Computed values

Mg3CdO4 (space group Cm)
functional: MACE-MPA-0+D3(BJ) (machine-learned potential)
V/N: 13 Å3/atom

lithium tetraiodoaluminate (LiAlI4) (space group P-4m2)
functional: PBE+D3(BJ)
V/N: 33 Å3/atom

Mg3H2Cl4 (space group I4/mmm)
functional: PBEsol
V/N: 21 Å3/atom

AuYGe (space group P6_3mc)
functional: PET-OMAD-S (machine-learned potential)
V/N: 20 Å3/atom
experiment: volume 20.52 Å³/atom (diffraction)

Ga2InScO6 (space group R3)
functional: SevenNet-l3i5 (machine-learned potential)
V/N: 11 Å3/atom

hcp copper (space group P6_3/mmc)
functional: EAM (force field)
V/N: 12 Å3/atom
experiment: Cu (Fm-3m): volume 11.81 Å³/atom (diffraction)

BST50 (BaSrTi2O6) (space group R3m)
functional: PBEsol
V/N: 12 Å3/atom

chalcopyrite copper gallium diselenide (space group I-42d)
functional: PET-OMAD-S (machine-learned potential)
V/N: 21 Å3/atom
experiment: volume 21.76 Å³/atom (293 K, diffraction)

YCoO3 (space group R-3c)
functional: CHGNet 0.3.0 (machine-learned potential)
V/N: 11 Å3/atom

indium metaphosphate (InP3O9) (space group Cc)
functional: PBE
V/N: 14 Å3/atom
experiment: volume 13.12 Å³/atom (diffraction)

tungsten diphosphide (WP2) (space group Cmc2_1)
functional: PET-OMAD-S (machine-learned potential)
V/N: 15 Å3/atom
experiment: volume 14.64 Å³/atom (diffraction)

K6CTe (space group C2/m)
functional: RPBE
remark: doubtful: it relaxed to a cell whose proportions differ from the given one's by over 8%
V/N: 47 Å3/atom

SnAl2PbO6 (space group R3)
functional: SevenNet-0 (machine-learned potential)
V/N: 11 Å3/atom

Ti2Nb2C3N (space group I4/mmm)
functional: PBEsol
V/N: 10 Å3/atom

lithium osmate (LiOsO3) (space group R-3c)
functional: MACE-MPA-0 (machine-learned potential)
V/N: 10 Å3/atom

SnGeBi4Te8 (space group Cm)
functional: PBE+D3(BJ)
V/N: 32 Å3/atom